Task: estimate the PBE result for Ba2Lu3F13 in Cm.
Answer: E_form -3.94 eV per atom

Q: What does r2SCAN give for K2LiAgF6 in Fm-3m?
A: The mass density is 3.75 g cm⁻³, the energy relative to competing phases is -11 meV atom⁻¹ and the E_coh per atom is 3.53 eV per atom.

Q: What does r2SCAN give for NpFe2Si2 in I4/mmm?
A: The maximum local moment m_max is 3.55 Bohr magnetons, the saturation magnetisation μ_0M_s is 0.00 T, the modulus of the electron spin polarization P(E_F) is 0.0 % and the energy of the lowest non-ferromagnetic order relative to the ferromagnetic state is -18 meV per magnetic atom.

Task: estimate the r²SCAN+rVV10 result for Na2Mg3C6Cl8 in C2/m.
Answer: cell volume per atom 18.4 Å3/atom

Q: What does r²SCAN+U+rVV10 give for KMnRuBr6 in P312?
A: The E_form is -1.00 eV per atom.

Task: estimate the r2SCAN result for VFe2 in I4/mmm.
Answer: E_form -0.13 eV per atom

Q: What does r²SCAN+rVV10 give for SrHgCl4 in I41/a?
A: The mass density is 4.39 g cm⁻³, the energy relative to competing phases is 18 meV atom⁻¹ and the E_coh per atom is 3.19 eV per atom.

Q: What does r2SCAN give for LiLuSn in F-43m?
A: The calculated VBM–CBM gap is 0.00 eV.

Q: What does r2SCAN give for Hf2IrAl3 in P63/mmc?
A: The cell volume per atom is 16.6 Å3/atom.

Task: estimate the r2SCAN result for Ag2SrGeSe4 in I222.
Answer: E_form -0.80 eV per atom

Task: estimate the r²SCAN+rVV10 result for Li2PaSe3 in Immm.
Answer: mass density 5.83 g cm⁻³, energy relative to competing phases -17 meV atom⁻¹ and E_coh per atom 4.57 eV per atom

Task: estimate the G0W0 from r²SCAN (with r²SCAN's spin-orbit coupling added) result for Cs3TlF6 in R-3.
Answer: calculated E_g^dir (G0W0+SOC) 7.64 eV and lowest direct bandgap relative to the fundamental bandgap (one-shot GW with spin-orbit interaction) 0.42 eV

Task: estimate the r2SCAN result for Tl2CO3·H2O in Cm.
Answer: mass density 6.10 g cm⁻³ and E_coh per atom 4.20 eV per atom

Task: estimate the r²SCANh result for Cs2TiGe3O9 in P63/m.
Answer: cell volume per atom 15.6 Å3/atom
Measurements on Cs2TiGe3O9 (P63/m) find a volume of 15.46 Å³/atom (diffraction).

Q: What does r2SCAN give for Eu2Rh3Ir in P63/mmc?
A: The mass density is 12.23 g cm⁻³, the E_coh per atom is 5.14 eV per atom and the total density of states (TDOS) at E_F is 1.46 per eV per atom.

Task: estimate the r2SCAN result for LuScCo6B4 in P6/mmm.
Answer: magnetization M 0.04 μ_B/atom

Task: estimate the r²SCAN+U result for NaCoO2 (sodium cobalt oxide) in I-42d.
Answer: maximum local moment m_max 2.75 Bohr magnetons, saturation magnetisation μ_0M_s 0.00 T and energy of the lowest non-ferromagnetic order relative to the ferromagnetic state -181 meV per magnetic atom

Q: What does PBE give for Ta3PtB4 in P-6m2?
A: The E_form is -0.68 eV per atom.

Task: estimate the r²SCAN+rVV10 result for Co7O12 in R3.
Answer: calculated VBM–CBM gap 0.06 eV

Task: estimate the an optimally tuned hybrid (PBE-based, with a spin-orbit correction) result for BaCuSF (barium copper sulfide fluoride) in P4/nmm.
Answer: calculated direct–fundamental bandgap difference (optimally tuned hybrid functional) 0.00 eV

Task: estimate the r²SCAN+rVV10 result for Ta2S3 in Pm.
Answer: E_form -1.19 eV per atom

Q: What does r2SCAN give for La2AgIn3 in P3m1?
A: The E_form is -0.63 eV per atom.

Q: What does r2SCAN give for Mn2NiPt in Pmmm?
A: The cell volume per atom is 13.4 Å3/atom.

Task: estimate the r2SCAN result for Ru3Ga2Ge3 in P-4n2.
Answer: mass density 9.25 g cm⁻³ and E_coh per atom 4.88 eV per atom

Q: What does r²SCAN+rVV10 give for HfSnCl6 in P-31c?
A: The magnetization M is 0.00 μ_B/atom.

Q: What does r2SCAN give for Fe2V2O7 in P-1?
A: The magnetization M is 0.00 μ_B/atom.

Task: estimate the HSE06 result for Cs2Zn3TeS3 in Cm.
Answer: calculated minimum direct energy gap 3.48 eV

Q: What does r2SCAN give for Na2Pd3H8 in Cmmm?
A: The cell volume per atom is 9.0 Å3/atom.

Q: What does r2SCAN give for CrTiO4 in Cmmm?
A: The E_form is -2.70 eV per atom.

Task: estimate the PBE result for Hf2TiIr5B2 in P4/mbm.
Answer: magnetization M 0.00 μ_B/atom

Task: estimate the r2SCAN result for Mg3Fe9Cr4O24 in P1.
Answer: mass density 4.92 g cm⁻³, energy relative to competing phases 62 meV atom⁻¹, E_coh per atom 5.23 eV per atom and total density of states (TDOS) at E_F 0.23 per eV per atom

Task: estimate the r2SCAN result for Cs2PoF6 in P31c.
Answer: electronic part of the relative permittivity at the r²SCAN level 2.22